Calculated properties

Crystal & Space group & System & measured & Theory & Remark & E_form [eV/atom] \\
\hline
ordered Hf₀.₅Zr₀.₅Cl₄ & #3 & - & - & PET-OMat-S+D3(BJ) (machine-learned potential) & - & -2.13 \\
In₃Co & #136 & - & - & DFT-LDA & - & -0.11 \\
Ni₂FeMo & #47 & - & - & DFT (PBEsol) & - & 0.00 \\
Al₃Ga₃P₄As₂ & #25 & - & - & PET-OMat-S (machine-learned potential) & - & -0.48 \\
Al₅GaAs₆ & #6 & - & - & PBE+D3(BJ) & doubtful: it includes the strain energy of another functional's geometry & -0.39 \\
AlBAs₂ & #187 & - & - & PBE+D3 & - & 0.62 \\
Zr₂SnHfO₆S₂ & #42 & - & - & r2SCAN meta-GGA & - & -2.71 \\
ordered Sn₀.₁₂₅Ge₀.₈₇₅ & #156 & - & - & revTPSS & doubtful: it includes the strain energy of another functional's geometry & 0.04 \\
VTiW₂S₈ & #25 & - & - & PBE+D3(BJ) & - & -1.00 \\
Al2PSb & P-4m2 & - & - & PBE+D4 & - & -0.28 \\
ordered Ta₀.₅Nb₀.₅Bi & #44 & - & - & DFT (PBEsol) & - & 0.46 \\
Al₃ScB₂N₆ & #1 & - & - & DFT (PBEsol) & - & -1.33 \\
SiSe₂ & #194 & - & SiSe2 (Ibam): formation enthalpy -180 kJ/mol, or -0.61 eV/atom (298 K, thermochemical tables) & PBEsol+D3 & - & -0.03 \\
SnCo₂Au & #187 & spins ferromagnetic & - & LAK & doubtful: it includes the strain energy of another functional's geometry & 0.45 \\
ordered CaTe₀.₅Se₀.₅ & #99 & P4mm order with 33% unlike pairs & - & PBE+D3(BJ) & - & -1.91 \\
ordered SnS₀.₂₅Se₀.₇₅ & #74 & - & - & DFT-LDA & - & -0.45 \\
VMoSTe3 & P3m1 & - & - & DFT (PBE) & doubtful: it includes the strain energy of another functional's geometry & -0.42 \\
AlGa₂InP₄ & #6 & - & - & DFT-LDA & - & -0.41 \\
BiZnHgBr & #156 & - & - & DFT (PBE) & - & -0.17 \\
Os4GeSi3 & R3 & - & - & SevenNet-l3i5 (machine-learned potential) & - & -0.26 \\
Cu₂Mg₃O₅ & #71 & - & - & MACE-MPA-0 (machine-learned potential) & - & -1.87 \\
GaSc₂N₃ & #139 & - & - & PET-OMAD-S (machine-learned potential) & - & -1.41 \\
Al₄PAs₂Sb & #160 & - & - & r2SCAN meta-GGA & doubtful: it includes the strain energy of another functional's geometry & -0.52 \\
ReFe₂ & #194 & - & - & DFT (PBEsol) & doubtful: it includes the strain energy of another functional's geometry & -0.05 \\
Ag2Na2Cl3Br & Pmm2 & - & - & MACE-MPA-0 (machine-learned potential) & - & -1.17 \\
TaNbMo2P4 & Pmm2 & - & - & LAK & doubtful: it includes the strain energy of another functional's geometry & -0.79 \\
NbTaO₅ & #31 & - & - & MACE-MPA-0+D3(BJ) (machine-learned potential) & - & -2.85 \\
SnCuMg & #216 & - & - & PBE+D3(BJ) & - & -0.11 \\
AlZnMn₆C₂ & #123 & - & - & MACE-MPA-0 (machine-learned potential) & - & -0.17 \\
α-Ti₃Au & - & - & - & DFT (PBEsol) & - & -0.28 \\
Zr10AlGaPb6 & P-31m & - & - & DFT-LDA & doubtful: it includes the strain energy of another functional's geometry & -0.49 \\
YPdScO4 & I4mm & - & - & MACE-MPA-0 (machine-learned potential) & - & -2.59 \\